{"formula": "TaWC2", "sg": "P4/mmm", "xc": "PBEsol", "remark": "without LO-TO splitting", "highest zone-center phonon frequency [cm-1]": 624}
{"formula": "YAl3O6", "sg": "R3, #146", "xc": "LDA", "mean electron effective mass [m_e]": 0.46}
{"formula": "ZrSiTe", "sg": "P4/nmm, #129", "xc": "PBE+D3(BJ)", "formation energy [eV/atom]": -0.9}
{"formula": "InBN2", "sg": "R3m", "xc": "PBEsol", "theoretical band gap [eV]": 0.8}
{"formula": "tetragonal BaTiO3", "sg": "P4mm, #99", "case": "+1% uniaxial strain along [100]", "xc": "HSE06", "theoretical smallest direct gap [eV]": 3.713, "measured": "unstrained BaTiO3 (tetragonal, P4mm): smallest direct gap 3.05 eV (single crystal, 298 K, from k^2 extrapolation, optical absorption edge)"}
{"formula": "Fe2PtNi", "sg": "P2/m, #10", "xc": "PBE", "net magnetic moment [μB/atom]": 1.6}
{"formula": "cubic LaAlO3", "case": "+1% biaxial strain in the (001) plane", "xc": "HSE06@PBE", "theoretical band gap [eV]": 4.9, "measured": "unstrained LaAlO3 (amorphous): band gap 5.6 eV"}
{"formula": "Hf3Zr2C4N", "sg": "R3m, #160", "xc": "PBEsol", "formation energy [eV/atom]": -1.2}
{"formula": "Pt3PdSi4", "sg": "Pm", "case": "+2.4% biaxial strain in the (100) plane", "xc": "PBEsol", "volume [Å³/atom]": 15}
{"formula": "Hf2AlTiC4", "sg": "Pmmm, #47", "case": "+1% uniaxial strain along [100], other dimensions held", "xc": "BLYP", "density of states within about 0.2 eV of the Fermi level [states/eV per atom]": 0.334}
{"formula": "AlNbN2Br2", "sg": "Pm, #6", "case": "+0.5% biaxial strain in the (100) plane", "xc": "PBE+D3(BJ)", "longest distance from N to its first shell of neighbours [Å]": 1.993, "strain normal to the (100) plane [%]": -0.199}
{"formula": "rhombohedral BaBiO3", "xc": "MACE-MPA-0 (machine-learned potential)", "volume [Å³/atom]": 17, "measured": "volume 16.52 Å³/atom (diffraction)"}